When Bi2WO6 (P4_2/mnm, #136) is calculated with r²SCAN, the heat of formation is -1.7 eV atom⁻¹. Experimentally, Bi2WO6 (Pca21) has a formation enthalpy of -1441 kJ/mol, or -1.659 eV/atom (oxide-melt solution calorimetry). When ThO2 (Pnma) is calculated with r²SCAN, the heat of formation is -4.1 eV atom⁻¹. Experimentally, ThO2 (Fm-3m) has a formation enthalpy of -1227 kJ/mol (298.15 K, quoted from Huber et al.).